{"compound": "HgSTe4", "space_group": "Pmmn, No. 59", "system": "P = 3 GPa", "method": "DFT-r2SCAN", "volume [Å³ per atom]": 27.6}
{"compound": "PbZrO3", "space_group": "P4mm", "method": "DFT-PBE", "volume [Å³ per atom]": 15.0, "experimental value": "PbZrO3 (Pbam): volume 14.27 Å³/atom (100 K, diffraction)"}
{"compound": "ordered Hg0.5Zn0.5Se", "space_group": "R3m, No. 160", "system": "under biaxial strain of +2% in the (0001) plane", "method": "Stillinger-Weber (force field)", "volume [Å³ per atom]": 25.8}
{"compound": "Pb2LaTaO6", "space_group": "P4/mmm, No. 123", "method": "MACE-MPA-0 (machine-learned potential)", "volume [Å³ per atom]": 16.3}
{"compound": "ordered In0.8Ga0.2Sb", "space_group": "R3m, No. 160", "system": "P = 6 GPa", "method": "DFT (LDA)", "volume [Å³ per atom]": 29.7}
{"compound": "ordered Hf0.5Zr0.5TaSi2", "space_group": "Pmm2, No. 25", "system": "under biaxial strain of +1% in the (001) plane", "method": "DFT-r2SCAN", "volume [Å³ per atom]": 17.0}
{"compound": "A15 Nb3Sb", "system": "under biaxial strain of -1.6% in the (001) plane", "method": "SevenNet-l3i5 (machine-learned potential)", "volume [Å³ per atom]": 18.4, "experimental value": "unstrained Nb3Sb (Pm-3n): volume 18.24 Å³/atom (diffraction)"}
{"compound": "Co2Mg11", "space_group": "I-43m, No. 217", "method": "SevenNet-l3i5 (machine-learned potential)", "volume [Å³ per atom]": 19.5}